Computed values

ytterbium nickel borocarbide (YbNi2B2C) in I4/mmm, (100) facet, 5.2 Å film; DFT-HSE06; theoretical band gap: 0.00 eV [observed: bulk YbNi2B2C (I4/mmm): band gap = 0 eV (a metal, no gap)]
scandium monosulphide (ScS) in P63/mmc; BEEF-vdW; theoretical band gap: 0.00 eV [observed: ScS (Fm-3m): band gap = 0 eV (a metal, no gap)]
PbCuF4 (lead copper fluoride) in C2/m, (100) facet, 11.7 Å film; DFT-HSE06; theoretical band gap: 3.76 eV
LaSbO4 in I41/a; OFR2; theoretical band gap: 2.95 eV
Cd4HgS4Se in Imm2, (010) facet, 8.3 Å film; DFT-HSE06; theoretical band gap: 1.97 eV
Fe-Pt-Pd compound Fe4Pt3Pd2 in C2/m, (001) facet, 7.7 Å film; DFT-PBEsol; theoretical band gap: 0.00 eV
CaMgNi2In4 in Amm2; N12; theoretical band gap: 0.00 eV
CsY2TlSe4 in P-6m2, (11-20) surface, 8.3 Å film; HSEsol; theoretical band gap: 2.78 eV